DFT results

| crystal | space group | system | functional | remark | result | experimental value |
|---|---|---|---|---|---|---|
| Al2In2PAs3 | No. 156 | neutral As antisite on the In site (AsIn) (site 2 of 2), 32-atom cell, chemical potentials of the pure elements | HSE06 | - | formation energy 1.85 eV | - |
| NiC2O4 (nickel(II) oxalate) | No. 14 | Pt on the Ni site (PtNi), substituted fraction x = 1/4 | r²SCAN | not the ground state | total magnetization of the cell 6 μB; maximum site-projected spin moment 1.696 μB | - |
| CaMgSbI | - | sheet | r²SCAN | - | CBM depth below vacuum 3.53 eV | - |
| NbO-type tungsten mononitride | - | - | PBEsol | - | mean atomic volume 11.4 Å3/atom | WN (P-6m2): volume 10.23 Å³/atom (diffraction) |
| L12 Co3Ta | No. 221 | Sb on the Ta site (SbTa), 12.5% Sb-doped | r2SCAN+rVV10+SOC | - | density of states N(E) averaged over approximately EF ± 0.4 eV 0.836 states/eV per atom | - |
| MnFe7 | Cmmm | (010) surface, 9.8 Å film | PBEsol | doubtful | theoretical energy gap 0.00 eV | - |
| BiIn7Au4 | No. 215 | neutral In-site vacancy (VIn) (site 3 of 3), 24-atom cell, chemical potentials of the pure elements | r²SCAN | - | formation energy 1.09 eV | - |
| InGaTe3 | Cc | (010) surface, 19.2 Å film | SCAN+rVV10 | - | IP 5.47 eV | - |
| SnPd5 | No. 67 | - | HSE06 | doubtful: it includes the strain energy of another functional's geometry | ΔHf -0.50 eV per atom | - |
| GaRuF6 | No. 148 | - | M06 | - | theoretical electronic gap between occupied and empty levels 3.459 eV; maximum site-projected spin moment 0.900 μB | - |
| LaO (lanthanum monoxide) | - | (110) surface slab, ~10 Å thick, outermost La replaced by Nd | PBEsol | - | density of states N(E) averaged over approximately EF ± 0.2 eV 1.224 states/eV per atom; spin polarization near the Fermi level 60.24 %; maximum site-projected spin moment 3.132 μB | - |
| Cr | Im-3m | Re substituting for Cr, 1 in 32 | r²SCAN | doubtful: the cells may be in different spin or electronic states, so their differences needn't come from the stated change | average distance from the dopant site to its 8 nearest neighbors 2.563 Å | - |
| (100)-oriented RhCaSb2 surface | No. 129 | film thickness 10.8 Å | BLYP | - | γ_surf 0.47 J m-2 | - |
| Pt4Rh4Ru | - | (100) surface slab, thickness: approx. 8 Å, indexing: ordered cell, substitution: Pd for outermost Pt | AM05 | - | density of states N(E) averaged over approximately EF ± 0.2 eV 1.568 states/eV per atom | - |
| CaSnO3 | Pnma | (100) surface, 8.5 Å film | HISS+SOC | - | IP 7.94 eV | CaSnO3 (Pnma): ionisation energy 8.207 eV (film, 17 nm, in situ UPS) |
| Bi8Pd3Pt | No. 148 | - | r²SCAN | - | cell length a 9.541 Å; c-axis length 11.82 Å | - |
| CoAuS2 | No. 13 | neutral S antisite on the Au site (SAu), 32-atom supercell | PBEsol | - | theoretical electronic gap between occupied and empty levels 0.000 eV | - |
| Ti3AuC | Pm-3m | B substituting for C, 1 in 8 | HSE06 | - | substitution energy 1.44 eV | - |
| 21R-silicon carbide | No. 160 | - | rev-vdW-DF2 | - | theoretical largest energy gap near the Fermi level 1.958 eV; theoretical electronic gap between occupied and empty levels 1.958 eV | band gap 2.86 eV (21R, exciton energy gap, at 4.2 or 6 K) |
| Al2VTi4C3 | No. 166 | - | r2SCAN+D3(BJ)-ATM | - | density of states N(E) averaged over approximately EF ± 0.4 eV 0.351 states/eV per atom | - |
| TiTa8 | I4/mmm | (100) surface, 4.9 Å film | r²SCAN | - | theoretical energy gap 0.00 eV | - |
| PdP3 (palladium triphosphide) | No. 204 | Se on the P site (SeP), substituted fraction x = 1/24 | r²SCAN | - | cell length a 8.220 Å; average distance from the dopant site to its 4 nearest neighbors 2.459 Å; change in cell volume per atom 1.466 % | - |
| La2Fe2SiGe3 | Pm | - | SevenNet-0 (machine-learned potential) | - | alloy formation enthalpy from the P21/m parent compounds LaFeSi2 and LaFeGe2 -27.09 meV atom⁻¹ | - |
| (100)-oriented SmSF surface | No. 129 | film thickness 7.7 Å | PBEsol | - | work function φ 5.57 eV | - |
| Nb6FeRh | Pm-3 | neutral Nb-on-Rh antisite, 32-atom cell, from the pure elements | OFR2 | doubtful: it includes the strain energy of another functional's geometry | formation energy 1.57 eV | - |
| Rh2MgSi | No. 123 | - | OFR2 | - | density of states N(E) averaged over approximately EF ± 0.4 eV 0.353 states/eV per atom | - |
| (110)-oriented CdSiN2 surface | No. 122 | film thickness 6.7 Å | HSE06 | - | theoretical energy gap 2.46 eV | - |
| HfNb6Mo2 | C2/m | - | r²SCAN | - | mean atomic volume 17.8 Å3/atom | - |
| Sc2Pt2In | P4/mbm | neutral Sc vacancy, 30-atom cell | r²SCAN | - | density of states N(E) averaged over approximately EF ± 0.4 eV 0.592 states/eV per atom | - |
| HfCr2CaO6 | No. 146 | Ni on the Cr site (NiCr) (site 1 of 2), substituted fraction x = 1/8 | PBEsol | doubtful | total magnetization of the cell 0.250 μB; maximum site-projected spin moment 2.323 μB | - |
| M'-YTaO4 | P2/c | Ca substituting for Ta, 1 in 4 | r2SCAN+D3(BJ)-ATM | - | substitution energy 8.41 eV | - |
| Zn3CdS4 | No. 160 | - | r²SCAN | - | theoretical energy gap 2.08 eV | Cd0.25Zn0.75S (alloy, P63mc): band gap 3.2 eV (film, optical absorption) |